Calculated properties

AlSe [P6̄m2, No. 187] by r²SCAN+rVV10 -> formation energy -0.82 eV per atom
MoCuZn₂ [P4/mmm, No. 123], spin-orbit: if heavy by r2SCAN -> logarithmic mean energy of the phonons that couple in r2SCAN, with any correction for spin-orbit coupling 18.3 meV, product of λ and the phonons' mean square energy 69 meV²
Pd₂Au [Immm, No. 71] by r2SCAN (remark: the magnetic order is undecided) -> net magnetic moment 0.15 μB per atom
(101) Cu₂ZnSnS₄ surface [I4̄, No. 82] by r2SCAN -> surface energy 0.51 J/m²
Sc4AsTe3 [P63/mmc] by r2SCAN -> net magnetic moment 0.00 μB per atom
(102) Cu₆Sn₅ surface [C2/c, No. 15] by r2SCAN -> work function 4.46 eV
MgCuIn₂ [Cmcm, No. 63] by Meep, on r²SCAN+rVV10 -> wire-grid extinction ratio at 365 nm 28.2 dB, wire-grid transmittance at 365 nm 79 %
Mg₂CdZn₂S₅ [Imm2, No. 44] by r²SCAN+rVV10 -> change of the mean refractive index with pressure 0.87 10⁻³ per GPa, largest stress-optic coefficient 18.34 per TPa, largest acousto-optic figure of merit for longitudinal sound 1.09 10⁻¹⁵ s³/kg, largest Brillouin figure n⁷p²/ρv 53.0 10⁻⁹ m² s/kg
(101) Mg₂Zn₃SeS₄ surface [I4̄m2, No. 119] by r2SCAN -> surface energy 0.65 J/m²
Gd₂SiO₅ [P2₁/c, No. 14] by HSE06 -> calculated least direct gap 6.60 eV, calculated band gap with spin-orbit coupling 6.38 eV [experiment: band gap 5.95 eV, band gap 5.95 eV (monoclinic, single crystal)]
Li₂ZrN₂ [P3̄m1, No. 164] by r2SCAN -> Debye mean of the sound speeds 5.76 km/s, highest sound speed in any direction 9.33 km/s, lowest sound speed in any direction 4.80 km/s, acoustic impedance of a polycrystal 36.6 MRayl, least lattice thermal conductivity at 300 K by Cahill's model 1.59 W/(m K)
CaCdSi₂P₄ [C2, No. 5] by r2SCAN -> volume 21.6 Å³ per atom
In₃Se₄ [R3̄m, No. 166] by r²SCAN, from the Fermi surface -> mean plasma frequency 3.30 eV
BiIn2S4 [Imma], (101) surface by r²SCAN+rVV10 -> surface energy 0.27 J/m²
SrZnB₂O₅ [C2, No. 5] by r2SCAN -> volume 11.8 Å³ per atom
MoRe₃ [Fm3̄m, No. 225] by r2SCAN -> shear modulus 130 GPa, Young's modulus 349 GPa
ScNbP [Pnma] by r2SCAN -> density 5.47 g/cm³, energy above competing phases -33 meV/atom, cohesive energy 5.78 eV/atom, states at Fermi level 0.42 per eV per atom
AgMnVO₄ [Pnma, No. 62] by r²SCAN+U -> density 5.26 g/cm³, energy above competing phases 11 meV/atom
Gd2ZrO5 [Pnma] by r2SCAN (remark: the magnetic order is undecided) -> largest atomic moment 6.88 μB, magnetisation 0.00 T, lead of parallel spins over the best other order -2 meV per magnetic atom
wakefieldite (YVO₄) by r2SCAN -> density 4.24 g/cm³, energy above competing phases -203 meV/atom, cohesive energy 6.64 eV/atom [experiment: density 4.22 g/cm³ (298 K)]
ScZr₂N₃ [C2/m, No. 12], spin-orbit: if heavy by phonons alone in r²SCAN, at 300 K -> phonon-limited resistivity at 300 K 16.95 μΩ cm, mean free path of electrons at 300 K in r2SCAN, with any correction for spin-orbit coupling 6.4 nm
BaYCuTe₃ [Cmcm, No. 63] by r²SCAN+rVV10 -> net magnetic moment 0.00 μB per atom
zinc-blende AlP [F-43m], (110) surface by r²SCAN+rVV10 -> surface energy 1.17 J/m²
(101̄0) Sc₃InN₂ surface [P6₃/mmc, No. 194] by r2SCAN -> work function 3.24 eV
Ag₂CdSnSe₃S [Cm, No. 8] by r²SCAN+rVV10, harmonic -> lowest optical phonon at Γ (negative if imaginary) by r2SCAN 23 cm⁻¹, highest phonon at Γ without the LO shift by r2SCAN 321 cm⁻¹, lowest phonon among the waves that double the cell (negative if imaginary) by r2SCAN -6 cm⁻¹, top of the phonon spectrum by r2SCAN 329 cm⁻¹
YInSe3 [Pnma] by HSE06 -> calculated least direct gap 1.33 eV
HgIn2Se4 [I-4], (110) surface by r²SCAN+rVV10 (remark: may be polar) -> surface energy 0.59 J/m²
CuAs₃ [I4̄2d, No. 122] by r2SCAN -> net magnetic moment 0.00 μB per atom
OsGa3 [P42/mnm], (100) surface by r2SCAN (remark: may be polar) -> surface energy 1.64 J/m²
LaMgBi2 [P4/nmm] by r²SCAN+rVV10 -> volume 29.8 Å³ per atom
FeIr₃ [Pm3̄m, No. 221] by r2SCAN -> density 19.05 g/cm³, energy above competing phases 31 meV/atom, cohesive energy 6.59 eV/atom, states at Fermi level 0.93 per eV per atom [experiment: density 19.3 g/cm³ (chengdeite, X-ray density)]
Li₂Pt₃Ge [R3̄m, No. 166] by r2SCAN -> density 11.50 g/cm³, energy above competing phases 18 meV/atom, cohesive energy 4.63 eV/atom, states at Fermi level 0.25 per eV per atom